How well do first-principles methods describe SiCl2 (C2/c)?

Volume
- calculated, r²SCAN+rVV10: 28.95 Å³/atom
- expt.: 30.35 Å³/atom (293 K, diffraction)